| Crystal | Space group | System | Functional | Remark | Result | measured |
|---|---|---|---|---|---|---|
| dhcp Pd | P63/mmc | - | PBEsol+DMFT | - | largest lasting moment of a d shell in the paramagnet 0.139 μB; largest instantaneous moment of a d shell 0.738 μB; mass enhancement of the quasiparticles 1.299 | - |
| Ta3C2 | P-3m1 | - | DFT (LDA) | - | volume 12.4 Å³/atom | - |
| AlN | R3m | +1.6% axial strain in the [0001] direction | DFT-r2SCAN | - | mean transverse strain -0.235 % | - |
| cinnabar-type CdTe | - | +0.5% axial strain in the [1-100] direction | DFT-r2SCAN | - | volume 31.5 Å³/atom | unstrained CdTe (F-43m): volume = 34.01 Å³/atom (diffraction) |
| Ca3CdO4 | Cmmm | - | SG4 | - | mean electronic relative permittivity 4.305; long-wavelength refractive index (mean over directions) 2.075 | - |
| GaIr3V2 | P4/mmm | - | DFT-HSE06 | - | density of states within about 0.2 eV of the Fermi level 0.603 states/eV per atom | - |
| CsBrF2 | R-3m | (0001) in-plane biaxial strain of +1.5%, no out-of-plane cell relaxation | DFT-r2SCAN | - | energy relative to the unstrained cell 1.184 meV/atom; mean in-plane stress, positive in tension 0.510 GPa | - |
| zinc-blende CaO | - | - | DFT-PBEsol | without LO-TO splitting | top optical phonon 382 cm-1 | CaO (Fm-3m): highest zone-centre phonon = 295 cm⁻¹ (infrared dielectric response) |
| SnPbSSe | R3m | -0.8% axial strain in the [1-100] direction | DFT (LDA) | - | volume 25.3 Å³/atom | - |
| W8SiGe3 | P422 | - | DFT-HSE06 | - | calculated band gap 0.00 eV | - |
| Pb2CaSbBr2Cl | P4/mmm | - | DFT-r2SCAN | - | energy of formation -1.16 eV/atom | - |
| As2Se3 | P-3m1 | (0001) in-plane biaxial strain of +2.4%, no out-of-plane cell relaxation | rev-vdW-DF2 | - | lowest optical phonon at the zone centre (negative if imaginary) 34.53 cm⁻¹ | - |